| formula | symmetry | case | method | result | measured |
|---|---|---|---|---|---|
| Cd3SnSe4 | I-42m | - | HSEsol | min. optical phonon freq. at Γ (imag. as negative) 33.49 cm-1 | - |
| Nowotny–Juza LiZnP | - | at 12 gigapascals | GGA-PBEsol | V/N 13.3 Å³ per atom | LiZnP (F-43m) at ambient pressure: volume 16.08 Å³/atom (diffraction) |
| La<sub>3</sub>Y<sub>3</sub>MgIn<sub>2</sub>Al<sub>3</sub> | Imm2, No. 44 | - | r²SCAN | V/N 27.2 Å³ per atom | - |
| TaPtTl | F-43m, No. 216 | - | GGA-PBEsol | bulk modulus B 172 GPa | - |